Computed values

GGA-PBEsol run on Al3 As1 Ga1 Sb3 (R3m), under uniaxial strain of +3% in the [1-100] direction finished: volume = 27.8 Å³/atom
DFT-LDA run on Li4NI (R-3m) finished: mean electron effective mass = 0.37 m_e
mBEEF run on iron boride (FeB) (Cmcm), (001) biaxial strain, ε∥ = +2.4%, ε⊥ = 0 finished: density of states within about 0.2 eV of the Fermi level = 0.507 states/eV per atom, mean Fermi velocity = 3.543 10⁵ m/s, spin polarisation near the Fermi level = -51.89 %, largest spin moment on one atom = 2.058 μB, energy relative to the unstrained cell = 15.73 meV/atom, mean in-plane stress, positive in tension = 12.70 GPa; vs experiment: unstrained FeB (Pnma): ordered moment = 1.1 μB (for Fe, 4 K, magnetisation)
GGA-PBEsol run on As1 N2 Nb4 P1 (P-6m2) finished: density of states within about 0.2 eV of the Fermi level = 0.481 states/eV per atom, shear modulus (Hill average) = 98.19 GPa, Young's modulus (Hill average) = 257.7 GPa, elastic constant C11 = 319.5 GPa, elastic constant C12 = 145.6 GPa, elastic constant C13 = 196.5 GPa
GAM run on Cl2 Hf1 I2 (P2/c) (remark: doubtful: it includes the strain energy of another functional's geometry) finished: formation energy = -1.28 eV/atom
HSE run on NiGeO3 (R3c) (remark: not the ground state) finished: formation energy = -1.57 eV/atom
DFT-LDA run on Al8 C2 O1 S7 (Cm) (remark: doubtful: the cell and its end members may not have kept one structure) finished: energy of mixing from Al4CO4 and Al4CS4 in the Cmc21 structure = 68.95 meV/atom
GAM run on rubidium thallium indium telluride (Rb2TlInTe2) (Pm) finished: formation energy = -0.52 eV/atom
OFR2 run on intermetallic CaTiPt2Al (I-4m2) finished: formation energy = -0.95 eV/atom
GGA-PBEsol run on Cl1 H1 I2 Rb4 (Cmmm) finished: volume = 42.6 Å³/atom
HISS run on YIn2AlN4 (Pmm2) finished: calculated band gap = 2.63 eV
HSE run on cesium bromide (CsBr3) (P-1) finished: calculated band gap = 2.91 eV
OFR2 run on intermetallic LaCu2Ag3 (P6/mmm), in the LaPt2Ag3 lattice finished: density of states within about 0.2 eV of the Fermi level = 0.524 states/eV per atom
rev-vdW-DF2 run on intermetallic WPd3 (P63/mmc), in the WRh3 lattice finished: density of states within about 0.2 eV of the Fermi level = 0.848 states/eV per atom
r²SCAN run on calcium silver antimonide (CaAgSb) (F-43m) finished: lattice constant a = 6.798 Å, density = 5.701 g/cm³, mean distance to the nearest neighbour = 2.944 Å
PET-OMat-S (machine-learned potential) run on intermetallic Li3CeBi2 (P-3m1), -1.5% (10-10) biaxial strain finished: lowest optical phonon at the zone centre (negative if imaginary) = 62.45 cm⁻¹